First-principles data

According to HSE06+D3(BJ), monoclinic ScSbSe3 in No. 11 (+2% strain along [100], no Poisson relaxation) has a computed energy band gap of 1.0 eV. At the PET-OMAD-S+D3(BJ) (machine-learned potential) level, monoclinic magnesium metasilicate in No. 12 (+2.4% biaxial (001) strain at constant perpendicular cell length) shows an E(ε) − E(0) of 11.77 meV/atom and an average in-plane stress (σ_xx + σ_yy)/2 (tensile > 0) of 7.499 GPa. At the OFR2 level, hexagonal Zr3O2S in No. 194 shows a density of electronic states g(E) within roughly 0.4 eV on either side of the Fermi level of 0.504 states/eV per atom. According to r2SCAN+SOC, Z phase (TaCrN) (+0.5% (100) biaxial strain) has a computed energy band gap of 0.0 eV. At the PBEsol level, cubic MgRuRhSi in No. 216 shows an elastic-constant Debye temperature T_D of 503.0 K. According to PET-OMat-S (machine-learned potential), tetragonal In5As4Sb in No. 82 has a bulk elastic modulus of 46 GPa. According to r²SCAN, tetragonal Sc2AuAg3 in No. 99 has a density of electronic states g(E) within roughly 0.2 eV on either side of the Fermi level of 0.367 states/eV per atom. According to HSE06, trigonal Ge2TeSe3 in No. 164 (remark: doubtful: it includes the strain energy of another functional's geometry) has a formation enthalpy of 0.1 eV atom⁻¹. According to r2SCAN+D3(BJ), rhombohedral CaIn2TiO6 in No. 146 has an electron band mass of 0.46 m_e. At the PBEsol+DMFT level, CsCl-type iron monosilicide (+2% (001) biaxial strain) shows a computed energy band gap of 0.0 eV. When unstrained FeSi (cubic B20, P213) is measured, the band gap is 0.07 eV (single crystal, infrared reflectivity). At the MACE-MPA-0 (machine-learned potential) level, trigonal Zn3SSe2 in No. 156 (remark: without LO-TO splitting) shows a highest phonon wavenumber at q = 0 (without LO–TO splitting) of 297 cm⁻¹. At the HSE06 level, Cs2SrZnI2Br4 in I4/mmm shows an atomic volume of 39 Å³/atom. According to HSE06, tetragonal LaCo2B2 in No. 139 (-1% (001) biaxial strain) has a density of electronic states g(E) within roughly 0.2 eV on either side of the Fermi level of 0.310 states/eV per atom, an E(ε) − E(0) of 2.952 meV/atom and an average in-plane stress (σ_xx + σ_yy)/2 (tensile > 0) of -3.709 GPa. According to optB88-vdW, tetragonal CdZnGe2Bi4 in No. 82 has an atomic volume of 35 Å³/atom. According to LDA, rhombohedral CsPbSb in No. 160 has a hole effective mass m_h* harmonically averaged over directions of 0.211 m_e, a VRH shear modulus G of 11.22 GPa, a Young's modulus (Voigt–Reuss–Hill average) of 29.20 GPa, a C11 of 38.22 GPa and a C12 of 20.03 GPa. According to vdW-DF2, monoclinic Nb6V4CrFe in No. 12 has an atomic volume of 16 Å³/atom. According to PBEsol, Cs3RbC4N4 in Fmm2 (remark: doubtful: the cell may not be fully relaxed) has a max. Γ phonon freq. (computed cell) of 2087 cm⁻¹. According to MACE-MPA-0 (machine-learned potential), cubic Ta3Rh in No. 223 has a formation enthalpy of -0.3 eV atom⁻¹. According to DD-r2SCANH, BaSrF2Br2 in P4mm has a computed energy band gap of 7.5 eV. At the r²SCAN level, BaZn2Sn in R-3m shows a density of electronic states g(E) within roughly 0.2 eV on either side of the Fermi level of 0.636 states/eV per atom, a ⟨v_F⟩ of 4.877 10⁵ m/s, a direction-averaged ω_p of 4.476 eV, an in-plane Drude plasma frequency of 4.797 eV, a direction-averaged resistivity scaling figure of merit (ρ_0λ) of 14.99 10⁻¹⁶ Ω m² and a basal-plane ρλ of 13.96 10⁻¹⁶ Ω m². At the HSE06 level, Nb4InC2S in P-6m2 shows a density of electronic states g(E) within roughly 0.2 eV on either side of the Fermi level of 0.299 states/eV per atom. According to r2SCAN+rVV10, rhombohedral Ge2Se3 in No. 148 has an atomic volume of 23 Å³/atom. According to r²SCAN, tetragonal GaAl2P3 in No. 119 (+1.2% uniaxial strain parallel to [001]) has an avg. transverse strain ε_T of -0.374 %. At the HSE06 level, rhombohedral In2Al5As6P in No. 160 (remark: doubtful: it includes the strain energy of another functional's geometry) shows a formation enthalpy of -0.5 eV atom⁻¹.